Computed values

| Crystal | Space group | Functional | Remark | Result | lab value |
|---|---|---|---|---|---|
| monoclinic CuO | C2/c | r2SCAN | - | mass density 6.126 g/cm3; average nearest-neighbor distance 1.936 Å; cell length a 4.101 Å; unit-cell parameter b 4.096 Å; c-axis lattice parameter 5.134 Å; β angle of the conventional unit cell 90.01 degrees | density = 6450 kg/m³ (tenorite), a = 4.695, b = 3.418, c = 5.133 Å (monoclinic (tenorite), 300 K, powder X-ray diffraction, on the paper's own axes) |
| Ti7FeN2 | No. 225 | r2SCAN | not the ground state | mass density 4.969 g/cm3; average nearest-neighbor distance 2.231 Å; cell length a 8.243 Å; average of the 12 shortest interatomic distances from the Fe site 2.914 Å | - |
| ScRh2Ga4 | No. 166 | r2SCAN | - | mass density 7.899 g/cm3; average nearest-neighbor distance 2.546 Å; cell length a 4.316 Å; c-axis lattice parameter 20.70 Å; average of the 11 shortest interatomic distances from the Rh site 2.737 Å | - |
| W2FePt9 | No. 123 | r2SCAN | - | mass density 19.92 g/cm3; average nearest-neighbor distance 2.741 Å; cell length a 3.937 Å; c-axis lattice parameter 11.72 Å; average of the 12 shortest interatomic distances from the W site 2.776 Å | - |
| RbLaAs | No. 44 | r2SCAN | - | mass density 4.901 g/cm3; average nearest-neighbor distance 3.129 Å; cell length a 4.584 Å; unit-cell parameter b 5.275 Å; c-axis lattice parameter 16.77 Å; mean first-shell distance ⟨R⟩ for the Rb site 3.698 Å | - |
| TaGeBi | No. 129 | r2SCAN | - | mass density 12.56 g/cm3; average nearest-neighbor distance 2.801 Å; cell length a 3.824 Å; c-axis lattice parameter 8.362 Å; average of the 9 shortest interatomic distances from the Bi site 3.178 Å | - |
| MgZrNi | P-62m | PBEsol | - | mass density 5.723 g/cm3; average nearest-neighbor distance 2.628 Å; cell length a 7.118 Å; c-axis lattice parameter 3.456 Å; mean first-shell distance ⟨R⟩ for the Ni site 2.679 Å | - |
| AuGe4 | No. 68 | r2SCAN | - | mass density 8.495 g/cm3; average nearest-neighbor distance 2.622 Å; cell length a 6.008 Å; unit-cell parameter b 10.76 Å; c-axis lattice parameter 5.897 Å; average of the 4 shortest interatomic distances from the Ge site 2.661 Å | - |